First-principles data

With DFT-PBEsol, we obtain for ordered Ta0.5Nb0.5Al3 (Cmmm, No. 65) a lattice constant a of 5.411 Å, a lattice constant b of 8.535 Å and a lattice constant c of 5.411 Å.
With DFT-PBEsol, we obtain for a sheet of ZrS2 (under -0.75% of biaxial strain in its plane) a lattice constant a of 3.606 Å and a height between the outermost atoms of 2.923 Å.
Calculations on PbSnSSe (P3m1, No. 156) with DFT-PBEsol yield a lattice constant a of 4.057 Å, a lattice constant c of 7.496 Å, a density of 6.792 g/cm³, a mean distance to the nearest neighbour of 2.848 Å and a shortest distance between two atoms of 2.834 Å.
With DFT-r2SCAN, we obtain for a Pb substitutional on In (PbIn) (12-fold site) in La-Rh-In compound LaRhIn5 (P4/mmm, No. 123) (1 in 20) a lattice constant a of 4.721 Å, a lattice constant c of 7.665 Å, a mean distance from the doped site to its 12 nearest neighbours of 3.370 Å and a change in volume per atom of 0.790 %.
When CsGeI3 (R3m) is measured, a = 8.358, c = 10.61 Å (293 K, diffraction). With DFT-r2SCAN, we obtain for CsGeI3 (cesium triiodogermanate) (R3m, No. 160) a lattice constant a of 8.444 Å, a lattice constant c of 10.83 Å, a density of 4.368 g/cm³, a mean distance to the nearest neighbour of 3.046 Å and a mean distance from Cs to its 12 nearest neighbours of 4.290 Å.
Calculations on Ti2SiGe (Pm) with DFT-PBEsol yield a lattice constant a of 7.523 Å, a lattice constant b of 3.623 Å and a lattice constant c of 8.804 Å.
Calculations on a two-dimensional (2D) nanosheet of TaSnSe4 (tantalum tin selenide) with DFT-r2SCAN yield a lattice constant a of 3.672 Å, a lattice constant b of 6.772 Å, a mean distance to the nearest neighbour of 2.621 Å, a height between the outermost atoms of 3.089 Å and a mean distance from Se to its 3 nearest neighbours of 2.678 Å.
With DFT-PBEsol, we obtain for Cd3F2Br4 (I4/mmm, No. 139) a lattice constant a of 7.926 Å, a lattice constant c of 8.523 Å, a density of 4.310 g/cm³, a mean distance to the nearest neighbour of 2.419 Å and a mean distance from Cd to its 2 nearest neighbours of 2.304 Å.
With DFT (LDA), we obtain for BaCa2Sb2 (barium calcium antimonide) (P-3m1, No. 164) a lattice constant a of 5.092 Å, a lattice constant c of 8.139 Å, a density of 4.189 g/cm³, a mean distance to the nearest neighbour of 3.179 Å and a shortest distance between two atoms of 3.081 Å.
Calculations on a C substitutional on N (CN) (next to 3 Mo and 3 Ta) in TaMo3N4 (tantalum molybdenum nitride) (P-6m2, No. 187) (25% C) with DFT-PBEsol yield a lattice constant a of 2.875 Å, a lattice constant c of 11.38 Å, a mean distance from the doped site to its 6 nearest neighbours of 2.190 Å and a change in volume per atom of 1.411 %.
Calculations on HgZnCd2Mg2Te6 (C2, No. 5) with DFT-r2SCAN yield a lattice constant a of 6.457 Å, a lattice constant b of 19.32 Å and a lattice constant c of 6.460 Å.
With DFT-PBE, we obtain for a Br substitutional on S (BrS) in ZnCdSeS (I2_12_12_1, No. 24) (1 in 8) a lattice constant a of 5.850 Å, a lattice constant b of 5.859 Å, a lattice constant c of 11.89 Å, a mean distance from the doped site to its 4 nearest neighbours of 2.812 Å and a change in volume per atom of 3.108 %.
Calculations on a Bi substitutional on Se (BiSe) in CdI2-type platinum(IV) selenide (1 in 18) with PBE+D3(BJ) yield a lattice constant a of 3.790 Å, a lattice constant c of 4.918 Å, a mean distance from the doped site to its 3 nearest neighbours of 2.716 Å and a change in volume per atom of 2.969 %.
With DFT-PBEsol, we obtain for the Co-Pt-Ag-Al compound CoPtAgAl (F-43m, No. 216) a lattice constant a of 6.064 Å, a density of 11.58 g/cm³, a mean distance to the nearest neighbour of 2.626 Å and a shortest distance between two atoms of 2.626 Å.
Calculations on Fe3ZnC (Pm-3m) with DFT-PBE yield a lattice constant a of 3.773 Å, a density of 7.572 g/cm³, a mean distance to the nearest neighbour of 2.043 Å and a mean distance from Zn to its 12 nearest neighbours of 2.668 Å.
With DFT-PBEsol, we obtain for an In substitutional on Hg (InHg) (site 2 of 2) in ordered Hg0.5Zn0.5Te (R3m, No. 160) (12.5% In) a lattice constant a of 4.446 Å, a lattice constant c of 44.15 Å, a mean distance from the doped site to its 4 nearest neighbours of 2.819 Å and a change in volume per atom of 0.853 %.